DFT results

ditantalum pentoxide in Pmmn, keeping the V2O5 lattice by PBE0 → calculated Eg (direct) 5.045 eV [measured: unstrained Ta2O5 (Amm2): band gap = 4.0 eV (powder, diffuse reflectance)]
Cd2Ge in Fm-3m by DFT-r2SCAN → bulk modulus B 56 GPa
OSTa in Pmn21, at 3 GPa by PET-OMat-S (machine-learned potential) → mean atomic volume 15.3 Å3/atom
BiLiO6W in Imma by DFT-r2SCAN → harmonic mean of the directional hole effective masses 4.018 m0
ordered Hf0.5Ti0.5STe0.25Se0.75, two-dimensional (2D) nanosheet by DFT-HSE06 (remark: doubtful) → ionization potential 5.73 eV
ordered In0.5Al0.5N in P3m1, uniaxial [0001] strain of +1.5% by PET-OMat-S (machine-learned potential) → mean atomic volume 13.4 Å3/atom
Al2Ga2GeO8 in C2/m, uniaxial [010] strain of +0.5% by DFT-PBEsol → mean atomic volume 10.4 Å3/atom
B1 rubidium bromide, (001)-plane biaxial strain: +1% by DFT-PBEsol → mean atomic volume 40.8 Å3/atom [measured: unstrained RbBr (Fm-3m): volume = 40.65 Å³/atom (diffraction)]
Mg4GeSiO8 in P3m1, -1.6% uniaxial strain along [0001] by rigid-ion Morse (force field) → mean atomic volume 11.0 Å3/atom
Ca2TiRuO6 in P4/mmm by DFT-PBEsol (remark: doubtful) → largest on-site spin moment 0.175 μ_B
ZnS in P63/mmc by PET-MAD-S 1.6 (machine-learned potential) → ΔHf -0.70 eV atom⁻¹ [measured: ZnS (phase not stated): formation enthalpy = -205.98 kJ/mol, or -1.0674 eV/atom (298.15 K)]
NaSbF4 in R-3m by DFT-r2SCAN → calculated electronic band gap 4.08 eV
Ag3LiO2 in Ibam, (001)-plane biaxial strain: +2% by DFT-PBE → harmonic mean of the directional hole effective masses 0.609 m0, strain energy per atom 3.845 meV/atom, average in-plane normal stress (+ tensile, − compressive) 2.255 GPa
cubic perovskite SrCoO3 in Pm-3m, -2.4% biaxial strain in the (001) plane by DFT-PBE → magnetization M 0.51 μB per atom [measured: SrCoO3 (Pm-3m): net moment = 0.5 μB/atom (on a bulk sample)]
potassium hexafluoromolybdate(III) in Fm-3m, at 10 GPa by DFT-PBE → largest on-site spin moment 2.429 μ_B
B27 iron monoboride, (001)-plane biaxial strain: -1.6% by DFT-PBEsol → d_max from B to its first coordination shell 1.778 Å, out-of-plane strain normal to (001) 1.369 %
ordered Na0.5Li0.5NbO3 in R3, (0001)-plane biaxial strain: -2% by DFT-r2SCAN → calculated electronic band gap 3.60 eV
Ni2SiZn in Fm-3m by DFT-PBEsol → mass per unit volume 7.894 g cm⁻³, average nearest-neighbor distance 2.433 Å, unit-cell parameter a 5.619 Å, mean Si-site bond distance (CN = 8) 2.433 Å
ordered Ta0.25Nb0.75Co2 in P-4m2, (001)-plane biaxial strain: -1% by DFT-PBE → density of states within about 0.4 eV of the Fermi energy 1.418 states/eV per atom, strain energy per atom 2.175 meV/atom, average in-plane normal stress (+ tensile, − compressive) -3.694 GPa
LaLiP2Pb in Pmmm by DFT-PBE → unit-cell parameter a 4.085 Å, b 4.176 Å, unit-cell parameter c 6.509 Å, mass per unit volume 6.206 g cm⁻³, average nearest-neighbor distance 2.709 Å, minimum first-shell distance around Pb 2.921 Å
Co3NZn in Pm-3m by DFT-r2SCAN → density of states within about 0.2 eV of the Fermi energy 0.519 states/eV per atom, spin polarisation of the electronic states near the Fermi level -43.98 %, largest on-site spin moment 1.263 μ_B
rock-salt BaSe in Fm-3m, at 0.5 GPa by HSE06@PBE → calculated electronic band gap 2.79 eV [measured: BaSe (Fm-3m) at ambient pressure: band gap = 3.6 eV]
vacancy-ordered double perovskite cesium hexachlorotellurate(IV), -1.5% [110] uniaxial strain, lateral dimensions fixed by DFT-PBEsol → strain energy per atom 0.467 meV/atom, applied uniaxial stress (σ > 0 for tension) -0.328 GPa
rock-salt yttrium(III) nitride, (001)-plane biaxial strain: +1.6% by PBE0 → calculated electronic band gap 1.77 eV [measured: unstrained YN (Fm-3m): band gap = 1.5 eV]
HfWTaC3 in P-3m1, at 15 GPa by DFT-r2SCAN → density of states within about 0.4 eV of the Fermi energy 0.292 states/eV per atom
NiIn2S4 in Fd-3m by DFT-r2SCAN → density of states within about 0.4 eV of the Fermi energy 0.397 states/eV per atom, spin polarisation of the electronic states near the Fermi level -76.33 %, largest on-site spin moment 1.235 μ_B
S8Sn3Ti in R-3m, uniaxial [11-20] strain of +3% by DFT-PBE → calculated electronic band gap 0.40 eV
Co2CuNi2Pd in P3m1, uniaxial [0001] strain of -1% by DFT-PBE → mean atomic volume 11.9 Å3/atom
ordered Hf0.5Zr0.25Ti0.25O2 in P-42m, (001)-plane biaxial strain: -1.5% by DFT (LDA) → mean atomic volume 10.2 Å3/atom
CoCuIn in P3m1 by MACE-MPA-0 (machine-learned potential) → mean atomic volume 14.6 Å3/atom
Mn2O4Se in Fddd by DFT-r2SCAN → largest on-site spin moment 4.510 μ_B
ordered Cd0.5Hg0.5Se0.5Te0.5 in P3m1 by PET-OMAD-S (machine-learned potential) → second-order elastic constant C44 10.88 GPa, Poisson's ratio (Hill) 0.370, longitudinal sound speed in the polycrystalline material 2.969 km s⁻¹, transverse acoustic velocity vT in polycrystalline form 1.349 km s⁻¹, Debye temperature from elastic constants 143.4 K